Calculated properties

Crystal, Symmetry, Case, Functional, Remark, Calculated energy band gap [eV], experiment
LiAgGa2S4, I-42m, -, DFT (PBEsol), -, 1.46, -
PN2F5, P1, -, r2SCAN+D3(BJ), doubtful, 8.32, -
NbIrCu₄, "F4̄3m, no. 216", -, r2SCAN+SOC, -, 0.00, -
NbMo₂VSi₄, "Pmm2, no. 25", -, HSE06 hybrid DFT, -, 0.00, -
InAl₅P₃N₃, "P3m1, no. 156", -, HSE06 hybrid DFT, -, 0.16, -
MoRu₃Al₂, "P4/mmm, no. 123", using the MoRu₃Si₂ cell parameters, HSE06 hybrid DFT, -, 0.00, -
Ca₂AuO₂Cl, "R3̄m, no. 166", -, HSE06 hybrid DFT, -, 4.12, -
W₂ZnO₄, "Fd3̄m, no. 227", under biaxial strain of -0.75% in the (111) plane, HSE06 hybrid DFT, -, 0.00, -
delafossite PdCoO₂, -, "(101̄0) biaxial strain, ε∥ = +1.6%, ε⊥ = 0", HSEsol+SOC, -, 0.00, "unstrained PdCoO2 (R-3m): band gap = 0 eV (a metal, no gap)"
KLaTi₂O₆, "C2/m, no. 12", -, HSE06 hybrid DFT, -, 5.20, -
La₄PSbBi₂, "P2/m, no. 10", -, HSE06 hybrid DFT, -, 0.00, -
In₂Te, "R3̄m, no. 166", P = 4 GPa, HISS+SOC, -, 0.00, -
Mo3TiV2C6, P3m1, -, DFT-LDA, -, 0.00, -
Ti₆IrPd, "I4/mmm, no. 139", -, HSE06 hybrid DFT, -, 0.00, -
LiYS₂, "R3̄m, no. 166", -, WC, -, 1.74, -
HfSn₂, "Cmcm, no. 63", -, HSEsol+SOC, -, 0.00, -